Calculated properties

Compound	Space group	System	observed	Method	Remark	Highest phonon wavenumber at q = 0 (without LO–TO splitting) [cm^-1]
Mo₄Si₃Ge	C2/m	-	-	PET-MAD-S 1.6 (machine-learned potential)	without LO-TO splitting	445
AlGa₅P₄As₂	P3m1	uniaxial strain ε = -1% along [11-20]	-	r²SCAN	without LO-TO splitting	464
IrTiGe	P-6m2	+1.5% [0001] uniaxial strain, lateral dimensions fixed	-	GGA-PBEsol	without LO-TO splitting	263
CuW₄	I4/m	-	-	EAM (force field)	without LO-TO splitting	235
RbBrF₂	P6₃/mmc	under +0.75% shear between [0001] and [1-100]	-	r²SCAN	without LO-TO splitting	503
YFe2GeSi	I4mm	+1.5% biaxial strain in the (001) plane, other dimensions held	-	HSE	doubtful: the cells may be in different spin or electronic states, so their differences needn't come from the stated change; without LO-TO splitting	410
InSr₂O₃F	P4/nmm	-	-	HSE	without LO-TO splitting	650
NiCu₂W	P4/mmm	-	-	PET-OMat-S (machine-learned potential)	without LO-TO splitting	218
Cu₂Li₃Zr₃	P-62m	-	-	PET-OMAD-S (machine-learned potential)	without LO-TO splitting	364
Bi₃Sc₆TeSe₂	C2/m	-	-	r²SCAN	without LO-TO splitting	222
InAl3As2Sb2	R3m	at 6 GPa	-	HSE	without LO-TO splitting	404
VAgBaLiSe₄	I-4	-	-	PET-OMat-S (machine-learned potential)	without LO-TO splitting	316
Be2PbSiP4	I-4	-	-	GGA-PBEsol	without LO-TO splitting	626
PtCoO2	R-3m	-	highest zone-centre phonon = 728 cm⁻¹ (delafossite, A1g, highest of Raman-active modes only, Raman scattering)	GGA-PBEsol	without LO-TO splitting	707
chalcopyrite ZnSnAs2	I-42d	+0.5% biaxial strain in the (001) plane	-	optPBE-vdW	without LO-TO splitting	219
K2AgRhH6	P-3m1	on the lattice of Rb2AgRhH6	-	HSE	without LO-TO splitting	1854
Sn3Ge2	Imm2	at 0.5 GPa	-	r²SCAN	without LO-TO splitting	236
Zn2GaPN4	I-4	-	-	optPBE-vdW	without LO-TO splitting	833
MoNbCN	R3m	cell parameters taken from NbZrCN	-	HSE	without LO-TO splitting	640
NbKRb₂O₄	I-42m	-	-	SevenNet-l3i5+D3(BJ) (machine-learned potential)	without LO-TO splitting	792
LiLa2CuO2S2	P-4m2	-	-	SevenNet-0 (machine-learned potential)	without LO-TO splitting	495
FeSi	Pm-3m	(001) biaxial strain, ε = +2%	unstrained FeSi (cubic B20, P213): highest zone-centre phonon = 436 cm⁻¹ (Raman scattering)	LDA	without LO-TO splitting	309
InWTi₂	P4/mmm	uniaxial strain ε = +3% along [110]	-	GGA-PBEsol	without LO-TO splitting	290
BaCs₂Cl₄	I4/mmm	-	-	PET-OMat-S (machine-learned potential)	without LO-TO splitting	214